## MnS (P63/mmc)
PBEsol results
remark: doubtful
volume: 13.8 Å3/atom
experimental value: MnS (F-43m): volume 21.95 Å³/atom (diffraction)

## Ti2NbVO8 (Cm), (001) plane strained biaxially by +1%
PBEsol results
calculated bandgap: 0.00 eV

## HfSnS2Se2 (P3m1), -3.6% biaxial strain in the (0001) plane
PBE0 results
calculated bandgap: 1.53 eV

## Zr2V3Ni (R-3m)
WC results
formation energy: -0.14 eV per atom

## Ge4SSe3 (Pm), +1.2% biaxial strain in the (001) plane
rev-vdW-DF2 results
harmonic average of the effective mass of holes over crystal directions: 0.538 m₀
strain-induced change in total energy: 1.728 meV per atom
average of the two in-plane principal stresses (tension taken as positive): 1.080 GPa

## In2Ga2S3Se (P3m1)
HSE06@PBE results
calculated lowest direct bandgap: 1.602 eV

## B2 AlNi
r²SCAN results
volume: 11.8 Å3/atom
experimental value: volume 11.96 Å³/atom (diffraction)

## Ta2Se8I (I422), (001) plane strained biaxially by +0.8%
PBE results
lattice strain perpendicular to the (001) planes: -0.103 %

## Cs2PdC2 (P-3m1)
PBEsol results
calculated bandgap: 1.62 eV

## HfS2 (P6_3mc)
PBE+D3(BJ) results
electron effective mass: 0.56 m₀

## Mg2CdPI2Cl (P4/mmm), uniaxial ε_[001] = +2%, ε⊥ = 0
PBE results
average nearest-neighbor distance ⟨dNN⟩: 2.840 Å
minimum distance from Cl to its nearest neighbors: 2.840 Å
distance from chlorine to the furthest atom in its first coordination sphere: 2.840 Å

## HfTi7N8 (P2/m)
PBEsol results
minimum distance from Ti to its nearest neighbors: 2.084 Å
distance from titanium to the furthest atom in its first coordination sphere: 2.161 Å

## BaTiO3 (Amm2), (010) plane strained biaxially by -1.5%
HSE06 results
calculated lowest direct bandgap: 3.712 eV
experimental value: unstrained BaTiO3 (tetragonal, P4mm): smallest direct gap 3.13 eV (single crystal, 298 K, from k^2 extrapolation, optical absorption edge)

## B6N5P (Cm), +2% biaxial strain in (010), no Poisson relaxation
PBEsol results
strain-induced change in total energy: 13.53 meV per atom
average of the two in-plane principal stresses (tension taken as positive): 15.69 GPa

## HfGeO4 (I-4m2)
LDA results
volume: 12.0 Å3/atom
experimental value: HfGeO4 (I41/a): volume 10.34 Å³/atom (diffraction)

## TiPtNi2Si4 (Pm)
PBE results
volume: 14.0 Å3/atom

## HfZrO4 (Pc), (001) plane strained biaxially by -3%
PBEsol results
lattice parameter along the a axis: 4.876 Å
b-axis lattice constant: 5.073 Å
unit-cell parameter c: 5.157 Å
ρ: 8.688 g/cc
average nearest-neighbor distance ⟨dNN⟩: 2.036 Å
minimum distance from Hf to its nearest neighbors: 1.998 Å

## Fe3Ni3AlSb (Amm2), -1.5% biaxial strain in the (001) plane
PBEsol results
distance from aluminum to the furthest atom in its first coordination sphere: 2.642 Å
lattice strain perpendicular to the (001) planes: 1.324 %

## MgBi2TiO6 (R-3)
PBEsol results
remark: doubtful
electron effective mass: 1.03 m₀

## Hf2Zr3N5 (I4/mmm)
PBE results
formation energy: -1.76 eV per atom

## HfTiWN3 (P3m1)
PET-OMAD-S (machine-learned potential) results
remark: without LO-TO splitting
highest-frequency Γ mode without LO–TO splitting: 584 cm-1

## Ge2Sb2Te5 (Cm)
rSCAN results
remark: doubtful: it includes the strain energy of another functional's geometry
formation energy: -0.04 eV per atom
experimental value: Ge2Sb2Te5 (layered tetradymite-like, P-3m1): formation enthalpy -96.16 kJ/mol (298 K, silver-saturated, extrapolated from 455-505 K, EMF of galvanic cells)

## zinc blende CdS (F-43m), uniaxial strain ε = +1% along [111]
PBE results
strain-induced change in total energy: 0.475 meV per atom
stress along the uniaxial loading direction (positive for tension): 0.684 GPa

## MgTi2P2O10 (P2_1/c), +2.25% shear deformation between [010] and [100]
PBE results
remark: doubtful
electron effective mass: 3.34 m₀